We ran PBE0@PBE on TlAlPAs(11-20) (P3m1, No. 156) (thickness t = 8.2 Å) and found that its calculated bandgap is 2.41 eV. When the neutral Te<sub>i</sub> defect in hexagonal GeSb<sub>4</sub>Te<sub>7</sub> (periodic cell with 36 atoms) is calculated with GGA-PBE, the maximum host-atom displacement Δr<sub>max</sub> is 1.133 angstrom. When an atomically thin sheet of 2H-TaS<sub>2</sub> (P6<sub>3</sub>/mmc, No. 194) (2-layer stack) is calculated with PBE+D3(BJ), the mean NN distance is 2.468 angstrom, the out-of-plane distance between the outermost atoms is 9.027 angstrom and the average interlayer spacing is 5.886 angstrom. We ran SevenNet-l3i5 (machine-learned potential) on ilmenite LiNbO<sub>3</sub> and found that its V/N is 11.7 Å³/atom. In experiments on it, the volume is 11.26 Å³/atom (diffraction). When Cd<sub>2</sub>Mg<sub>7</sub>ZnTe<sub>10</sub> (Pm, No. 6) is calculated with SevenNet-l3i5 (machine-learned potential), the V/N is 34.5 Å³/atom. We ran GGA-PBEsol on HfTaSi<sub>2</sub>(11-20) (R-3m, No. 166) (thickness t = 5.5 Å) and found that its mean NN distance is 2.513 angstrom, its height difference between the highest and lowest nuclei in the film is 4.046 angstrom and its shortest nearest-neighbor distance is 2.433 angstrom. We ran GGA-PBE on Mg<sub>6</sub>Al<sub>2</sub>ScGaO<sub>12</sub> (Pm, No. 6) (remark: doubtful: it includes the strain energy of another functional's geometry) and found that its enthalpy of formation is -2.57 eV/atom. We ran PBE+D3(BJ) on GeSi<sub>2</sub>C<sub>2</sub>Sn(11-20) (P3m1, No. 156) (thickness t = 3.5 Å) (remark: doubtful: it includes the strain energy of another functional's geometry) and found that its surface energy σ is 0.94 J m⁻². When YScAl<sub>2</sub>N<sub>4</sub>(11-20) (R-3m, No. 166) (thickness t = 4.7 Å) is calculated with GGA-PBEsol, the E<sub>vac</sub> − E<sub>VBM</sub> is 3.51 eV. When CaSnO3 (R-3) is calculated with PBEsol+U, the V/N is 13.6 Å³/atom. In the lab, it shows a volume of 13.29 Å³/atom (diffraction). When Ti<sub>2</sub>C(11-20) (R-3m, No. 166) (thickness t = 6.2 Å) is calculated with GGA-PBE, the WF is 3.11 eV. We ran GGA-PBEsol on Y<sub>2</sub>Al<sub>2</sub>GeSi(010) (Amm2, No. 38) (thickness t = 4.0 Å) and found that its mean NN distance is 2.674 angstrom, its height difference between the highest and lowest nuclei in the film is 2.679 angstrom and its shortest nearest-neighbor distance is 2.531 angstrom. We ran GGA-PBE on Fe<sub>2</sub>NiNO(110) (I4mm, No. 107) (thickness t = 5.9 Å) and found that its net magnetic moment μ is 1.30 μ_B/atom. We ran HSE06@PBE on the (010) surface of wolframite InTaO4 (P2/c) (5.8 Å film) and found that its calculated bandgap is 4.57 eV. When the (100) surface of GaAl2 (C2/m) (21.0 Å film) is calculated with GGA-PBEsol (remark: doubtful), the electronic DOS in a window of about ±0.2 eV centered on the Fermi energy is 0.385 states/eV per atom. When CdZnO2 (Pmm2) (under +1% of biaxial strain in the (100) plane (on the ordered crystal's own axes)) is calculated with DFT-LDA, the calculated ε(lowest unoccupied) − ε(highest occupied) is 0.000 eV. We ran GGA-PBEsol on Ag<sub>2</sub>Se(001) (P2<sub>1</sub>2<sub>1</sub>2<sub>1</sub>, No. 19) (thickness t = 3.8 Å) (remark: doubtful: it includes the strain energy of another functional's geometry) and found that its surface energy σ is 0.47 J m⁻². When the Bi<sub>Si</sub> defect in diamond cubic Si (Fd-3m, No. 227) (substituted fraction x = 1/32) is calculated with TPSS, the substitution energy is 1.73 eV. We ran revPBE on Pd<sub>2</sub>GeSi (Pmn2<sub>1</sub>, No. 31) and found that its electronic DOS in a window of about ±0.2 eV centered on the Fermi energy is 0.247 states/eV per atom. When TaNbC<sub>2</sub>(11-20) (R-3m, No. 166) (thickness t = 4.7 Å) is calculated with PET-MAD-S 1.6 (machine-learned potential), the surface energy σ is 3.69 J m⁻². When alpha-cristobalite SiO<sub>2</sub> is calculated with BKS (force field), the V/N is 13.2 Å³/atom. In experiments on it, the volume is 14.11 Å³/atom (10 K, diffraction). When wurtzite AlSb is calculated with rSCAN, the calculated bandgap is 1.35 eV. As measured, AlSb (F-43m) has a band gap of 1.62 eV (300 K). When the neutral V<sub>Mg</sub> defect in perovskite KMgH<sub>3</sub> (periodic cell with 40 atoms) is calculated with r²SCAN (remark: doubtful: the moment doesn't fit the electron count, so bands are partly filled on this k-mesh), the cell spin magnetic moment is 1.851 μ_B and the maximum atom-resolved spin moment is 0.064 μ_B. When the Zn<sub>Cu</sub> defect in CuCr<sub>2</sub>Se<sub>4</sub> (I4<sub>1</sub>/amd, No. 141) (substituted fraction x = 1/4) is calculated with MACE-MPA-0 (machine-learned potential), the substitution energy is -0.80 eV.